Li2Sr3FeN3 (Pmmm)
functional: r2SCAN
total magnetic moment per atom: 0.0 μB per atom

KTiSe2 (R-3m)
functional: r2SCAN
remark: the magnetic order is undecided
highest magnetic moment on any atom: 0.85 Bohr magnetons
magnetization: 0.00 T
magnitude of the spin polarization at the Fermi level: 0.0 %
magnetic energy difference ΔE = E_other − EFM (lowest-energy other order): -1 meV per magnetic atom

UO₃ (P2/m)
functional: r2SCAN+rVV10
calculated min. direct gap: 1.27 eV
experimental value: UO3 (P21): band gap 2.17 eV (experimental value quoted from Idriss)

LiBF4 (P-43m)
functional: PBE
atomic volume: 10 Å^3/atom
experimental value: LiBF4 (P3121): volume 12.67 Å³/atom (200 K, diffraction)

LuFeSi (Pnma)
functional: r2SCAN
highest magnetic moment on any atom: 2.63 Bohr magnetons
magnetization: 0.00 T
magnitude of the spin polarization at the Fermi level: 0.0 %

LiO₂ (P2₁2₁2), without spin polarization
functional: r2SCAN+rVV10
atomic volume: 8 Å^3/atom
experimental value: LiO2 (Fm-3m): volume 8.59 Å³/atom (diffraction)

inverse spinel NiMn₂O₄ (Imma)
functional: PBE+U
crystal density: 4.97 g/cm³

ScZrN2 (P4/mmm)
functional: r2SCAN
total magnetic moment per atom: 0.0 μB per atom

KOsNBr₄ (P4/nmm)
functional: PBE
atomic volume: 38 Å^3/atom

NaSe (Amm2)
functional: r2SCAN
total magnetic moment per atom: 0.0 μB per atom

Mn₂Nb₂O₉ (C2/m)
functional: r2SCAN+U
total magnetic moment per atom: 0.0 μB per atom

Zr₃Pd₃Ga₂Sb (P3m1)
functional: r2SCAN
ΔHf: -0.8 eV atom⁻¹

K₃Au₃PbPo (R3m)
functional: HSE06
calculated min. direct gap: 0.70 eV

Hf₃Ge₂ (P4/mbm)
functional: r2SCAN
crystal density: 12.06 g/cm³
energy relative to competing phases: -15 meV/atom
energy of cohesion: 6.13 eV atom⁻¹
Fermi-level density of states: 0.60 per eV per atom

BaIrAl4Si2 (P4/mmm), no spin
functional: PBE
calculated band-gap energy: 0.0 eV

Bi₂IrI₃ (C2/m)
functional: r2SCAN+rVV10
atomic volume: 34 Å^3/atom

Ga₂AlS₃Cl₃ (Pmn2₁)
functional: PBE
ΔHf: -1.0 eV atom⁻¹

Rb2AgNbS4 (I-4)
functional: r2SCAN+rVV10
total magnetic moment per atom: 0.0 μB per atom

CaAuZn (Pnma)
functional: r2SCAN
ΔHf: -0.7 eV atom⁻¹

LaGaAl (P6̄m2)
functional: PBEsol
crystal density: 5.49 g/cm³
Fermi-level density of states: 0.56 per eV per atom

ScP2 (P21/c)
functional: r2SCAN
total magnetic moment per atom: 0.0 μB per atom

Na₄AuB₃O₆ (Im3̄m)
functional: PBE
ΔHf: -1.5 eV atom⁻¹

ordered Cs₀.₅Na₁.₅Se (R3̄m)
functional: HSE06
calculated band-gap energy: 2.6 eV

Na₄SrSI₄ (P4₂/m)
functional: HSE06
calculated band-gap energy: 4.3 eV

K₂CuPdF₆ (I4/mmm)
functional: r2SCAN
atomic volume: 14 Å^3/atom

RbNaCu₆S₄ (Cm)
functional: r2SCAN
total magnetic moment per atom: 0.0 μB per atom

ScCdSbTe (P3m1)
functional: HSE06
atomic volume: 30 Å^3/atom

KSi₃O₂N₃ (R3)
functional: r2SCAN
total magnetic moment per atom: 0.0 μB per atom

Li₂CaBeN₂ (Pnnm)
functional: HSE06
calculated band-gap energy: 2.9 eV

OsAl₃ (P6₃/mmc)
functional: r2SCAN
crystal density: 7.31 g/cm³
energy relative to competing phases: 5 meV/atom
energy of cohesion: 5.24 eV atom⁻¹
Fermi-level density of states: 0.24 per eV per atom

Mn₄F₁₅ (C2)
functional: r2SCAN+rVV10
ΔHf: -2.6 eV atom⁻¹

NiTi₂N₃ (P3̄m1)
functional: r2SCAN+rVV10
crystal density: 5.85 g/cm³
energy of cohesion: 6.15 eV atom⁻¹
Fermi-level density of states: 0.34 per eV per atom